HfCuNiAl [P6_3mc, hexagonal] by r2SCAN meta-GGA -> e-ph resistivity at room temperature (I ∥ ab) 28.17 μΩ·cm, phonon-limited resistivity along the c axis at room temperature 72.29 μΩ·cm, electron-phonon interaction constant lambda 0.394, electron MFP at room temperature 5.263 nm
ordered Ir3Si0.5Ge0.5 [I-42m, tetragonal], +2.25% [001] uniaxial strain, lateral dimensions fixed by HSE06 hybrid DFT -> DOS near E_F (about ±0.2 eV) 0.441 states/eV per atom, ΔE vs. the undeformed cell 11.80 meV/atom, applied uniaxial stress (σ > 0 for tension) 11.76 GPa
ScZnAsO [P4/nmm, tetragonal] by r2SCAN meta-GGA -> volume per atom 15.5 Å³ per atom
CaMgIn2 [Fm-3m, cubic] by DFT-LDA -> v_L (polycrystal) 3.802 km s⁻¹, transverse elastic wave velocity in the polycrystal 2.028 km s⁻¹, elastic-constant Debye temperature T_D 235.6 K
TbRu2B2 [I4/mmm], -0.5% uniaxial strain along [110] by r2SCAN meta-GGA -> volume per atom 14.7 Å³ per atom
Pb2SnBr6 [R-3m] by HSE06 hybrid DFT -> calculated VBM–CBM gap 2.80 eV
Ni2CuAl [Fm-3m, cubic] by WC -> E_form -0.37 eV/atom [experiment: Ni2CuAl (alloy, Pm-3m): formation enthalpy = -155.6 kJ/mol (high-temperature direct reaction calorimetry)]
Ga4B3P7 [R3m, rhombohedral] by r2SCAN meta-GGA -> hole eff. mass (directional harmonic avg.) 0.256 m_0
NaCdIrH6 [F-43m, cubic], under an applied pressure of 7.5 GPa by PET-OMat-S (machine-learned potential) (remark: without LO-TO splitting) -> top zone-centre optical mode 2194 1/cm
NbRh3Cd2 [P4/mmm, tetragonal] by HSE06 hybrid DFT -> second-order elastic constant C44 74.59 GPa, Voigt-Reuss-Hill Poisson ratio ν_VRH 0.326, v_L (polycrystal) 4.873 km s⁻¹, transverse elastic wave velocity in the polycrystal 2.474 km s⁻¹, elastic-constant Debye temperature T_D 326.3 K
Mo2W7 [P-3m1, trigonal] by HSE06 hybrid DFT -> DOS near E_F (about ±0.2 eV) 0.300 states/eV per atom
GeSb4Se7 [P-3m1, trigonal], [1-100]–[0001] shear strain: +4.5% by rVV10 (remark: without LO-TO splitting) -> top zone-centre optical mode 195 1/cm
Ti3MoIr2 [Cmmm, orthorhombic] by MS2 (remark: doubtful: it includes the strain energy of another functional's geometry) -> E_form -0.76 eV/atom
K2NaH2F [Cmcm, orthorhombic] by r2SCAN meta-GGA -> low-frequency dielectric constant 33.7
Zr2RuHg [P4/mmm, tetragonal] by r2SCAN meta-GGA -> DOS near E_F (about ±0.2 eV) 0.629 states/eV per atom, average Fermi velocity 3.470 10⁵ m/s
Cu2SnSiO6 [Pmm2, orthorhombic], [100]–[010] shear strain: +1.5% by SCAN (remark: not the ground state) -> largest on-site spin moment 0.706 Bohr magnetons
CdZn2Se3 [Cc, monoclinic] by HSE06 hybrid DFT -> E_form -0.83 eV/atom
CdHgZn2S4 [Amm2] by DFT (PBEsol) -> E_form -0.61 eV/atom
Ba2Zn3CdO6 [C2, monoclinic] by r2SCAN meta-GGA (remark: doubtful) -> hole eff. mass (directional harmonic avg.) 1.052 m_0
hcp Cd [P63/mmc] by r2SCAN meta-GGA -> volume per atom 21.9 Å³ per atom [experiment: volume = 21.59 Å³/atom (diffraction)]
ZrSiC2 [R3m, rhombohedral] by SCAN+rVV10 -> E_form -0.07 eV/atom
TiW2Ru [Immm, orthorhombic] by AM05 -> DOS near E_F (about ±0.2 eV) 0.597 states/eV per atom, average Fermi velocity 5.382 10⁵ m/s
ZrVSb [I4/mmm, tetragonal] by r2SCAN meta-GGA -> lattice constant a 4.027 Å, lattice constant c 14.43 Å, volumetric mass density 7.489 g/cm³, mean nearest-neighbor separation 2.801 Å
Mg2PtRhCu4 [I4/mmm, tetragonal] by HSE06 hybrid DFT -> DOS near E_F (about ±0.4 eV) 0.215 states/eV per atom, highest phonon frequency at q = 0 for the cell used in the calculation 319.0 1/cm, mixing enthalpy with respect to P4/mmm MgRhCu2 and P4/mmm MgPtCu2 -2.849 meV/atom
CaCuTeF [P4/nmm, tetragonal] by DFT (PBEsol) -> second-order elastic constant C13 48.56 GPa, second-order elastic constant C33 79.71 GPa, second-order elastic constant C44 8.52 GPa, Voigt-Reuss-Hill Poisson ratio ν_VRH 0.379, v_L (polycrystal) 3.905 km s⁻¹, transverse elastic wave velocity in the polycrystal 1.723 km s⁻¹
SrMgCu2Si2 [P-3m1], on the lattice of SrMgPt2Si2 by r2SCAN meta-GGA -> out-of-plane (c-axis) ρλ product 18.77 10⁻¹⁶ Ω m²
NiPdIn4 [P4/mmm, tetragonal] by PBEsol+DMFT -> maximum PM-phase persistent d-shell moment 0.032 Bohr magnetons, largest instantaneous d-shell magnetic moment 0.948 Bohr magnetons, mass enhancement factor 1.087
BaSrCa2Ni4Si4 [I4mm] by r2SCAN meta-GGA -> volume per atom 22.4 Å³ per atom
LiLaS2 [R3m, rhombohedral] by DFT (PBEsol) -> volume per atom 23.7 Å³ per atom
Mg2Si [Fm-3m], +1% biaxial strain in the (001) plane by HSE06 hybrid DFT -> calculated lowest direct band-gap energy E_dir 2.409 eV, ΔE vs. the undeformed cell 1.840 meV/atom, mean in-plane stress (negative in compression) 1.378 GPa [experiment: unstrained Mg2Si (fluorite, Fm-3m): smallest direct gap = 2.1 eV (Γ15 to Γ1 transition, from optical spectra)]
silver thioaluminate [P3m1, trigonal], -0.8% biaxial strain parallel to (11-20) by HSE06 hybrid DFT -> calculated VBM–CBM gap 2.88 eV [experiment: unstrained AgAlS2 (chalcopyrite, I-42d): band gap = 3.13 eV]
CuV2Te4 [C2/m, monoclinic] by DFT (PBEsol) (remark: without LO-TO splitting) -> top zone-centre optical mode 256 1/cm